First-principles data

[DFT-LDA] wurtzite SiGe (remark: doubtful: it includes the strain energy of another functional's geometry): total energy with respect to the P3m1 structure = 1.08 meV/atom
[DFT (PBE)] ScAlO3 (R32): calculated bandgap = 4.45 eV
[DFT-LDA] NiAg2 (Immm): lowest optical phonon frequency at Γ (imaginary shown as negative) = 131.1 cm⁻¹
[GFN1-xTB (tight binding)] TaW3Se8 (Pmm2): average DOS within approximately ±0.4 eV of the Fermi level = 0.288 states/eV per atom, GH = 36.04 GPa, VRH Young's modulus = 89.07 GPa
[GFN1-xTB (tight binding)] hcp Ir (P63/mmc), -3% (0001) biaxial strain (remark: without LO-TO splitting): highest Γ-point phonon frequency = 96 cm⁻¹
[DFT-LDA] TaTiSi2 (Cmmm), +0.8% biaxial strain in the (010) plane (remark: without LO-TO splitting): highest Γ-point phonon frequency = 372 cm⁻¹
[PET-MAD-S 1.6 (machine-learned potential)] α-Si3N4, (0001) in-plane biaxial strain of -3%, no out-of-plane cell relaxation: ΔE vs. the undeformed cell = 33.58 meV/atom, mean in-plane stress (negative in compression) = -18.21 GPa
[PET-MAD-S 1.6 (machine-learned potential)] GeSi2O6 (C222), -0.5% (001) biaxial strain: average volume per atom = 14.5 Å³ per atom
[HSE06 hybrid DFT] CuZnSn2O6 (R3): calculated bandgap = 0.00 eV
[HSE06@PBE] Ga2AlN3 (P3m1), at 3 GPa: calculated smallest direct gap = 3.808 eV; vs expt.: Ga2AlN3 (alloy, P63mc): band gap = 4.09 eV (film, photoluminescence peak)
[revTPSS] Mg2CdFeO4 (P4/mmm): magnetization M = 0.44 Bohr magnetons per atom
[rVV10] alpha-GeSe (Pnma): average volume per atom = 25.1 Å³ per atom; vs expt.: volume = 22.91 Å³/atom (diffraction)
[PBE+D3] SbAgSn2Al2 (P-6m2), P = 6 GPa (remark: doubtful): average DOS within approximately ±0.2 eV of the Fermi level = 0.334 states/eV per atom
[PBE+U] MgCu3Ni4O8 (R-3m): lattice parameter a = 5.983 Å, lattice parameter c = 14.70 Å
[PBE+D3(BJ)] tetragonal AgI, (001) in-plane biaxial strain of +3%, no out-of-plane cell relaxation: calculated bandgap = 1.36 eV; vs expt.: unstrained AgI (phase not stated): band gap = 2.8 eV (direct)
[r2SCAN meta-GGA] omeiite (OsAs2) (Pnnm): calculated bandgap = 0.81 eV; vs expt.: optical gap = 0.9 eV (at 300 K, by optical reflection, on a polycrystal)
[r2SCAN meta-GGA] Rb3CoF5 (P4/mbm): maximum local spin moment = 2.700 μB
[SevenNet-l3i5 (machine-learned potential)] Mn3Fe9Co4 (Pmmm), under uniaxial strain of +1.5% in the [001] direction: ΔE vs. the undeformed cell = 0.298 meV/atom, stress along the uniaxial loading direction (positive for tension) = 0.567 GPa
[DFT-LDA] Si2CGe (I-42d), (001) in-plane biaxial strain of +2%, no out-of-plane cell relaxation: lowest optical phonon frequency at Γ (imaginary shown as negative) = 156.4 cm⁻¹
[DFT (PBE)] Ru5Rh (Pmm2), +1% biaxial strain in the (001) plane: distance from ruthenium to the furthest atom in its first coordination sphere = 2.750 Å, strain along the (001) plane normal = -0.594 %
[r2SCAN meta-GGA] HfZrSi2O8 (Pm): calculated bandgap = 4.74 eV
[DFT (PBE)] Hf3V2Ga3 (P63/mcm): maximum local spin moment = 0.030 μB
[DFT-LDA] Pb5S4Se (C2/m), +3% (001) biaxial strain: ΔE vs. the undeformed cell = 15.79 meV/atom, mean in-plane stress (negative in compression) = 3.235 GPa
[DFT (PBEsol)] Ta2NbWRu4 (P4mm), P = 2 GPa: average volume per atom = 15.2 Å³ per atom